1. Sr2Au3AlGe4 (P-4m2), -0.8% uniaxial strain along [001]: r²SCAN density of states within about 0.2 eV of the Fermi level 0.282 states/eV per atom
2. orthorhombic V₆Cr₅In (Immm, no. 71): PBEsol lowest optical phonon at the zone centre (negative if imaginary) 128.4 cm⁻¹
3. hexagonal V₂MoZrN₄ (P-6m2, no. 187): r²SCAN+rVV10 calculated band gap 0.00 eV
4. δ-titanium(II) hydride, +2% axial strain in the [110] direction: PBEsol volume 7.0 Å³ per atom; vs measured: unstrained TiH2 (Fm-3m): volume = 7.42 Å³/atom (diffraction)
5. orthorhombic Ru₄Co₂PdNi (Amm2, no. 38): LDA density of states within about 0.2 eV of the Fermi level 1.419 states/eV per atom, spin polarisation near the Fermi level -3.08 %, largest spin moment on one atom 1.077 μB
6. tetragonal Ba₃In₂O₆ (I4/mmm, no. 139): PBEsol volume 17.1 Å³ per atom; vs measured: volume = 17.29 Å³/atom (diffraction)
7. rhombohedral LuHfN₂ (R-3m, no. 166): PET-OMat-S (machine-learned potential) shear modulus (Hill average) 154.7 GPa, Young's modulus (Hill average) 374.3 GPa, elastic constant C11 411.4 GPa, elastic constant C12 108.2 GPa, elastic constant C13 121.6 GPa, elastic constant C33 405.9 GPa
8. monoclinic Y₂S₂Se (C2/m, no. 12): PBEsol hole mass (harmonic mean over directions) 0.437 m_e, energy relative to the Immm order 19.43 meV/atom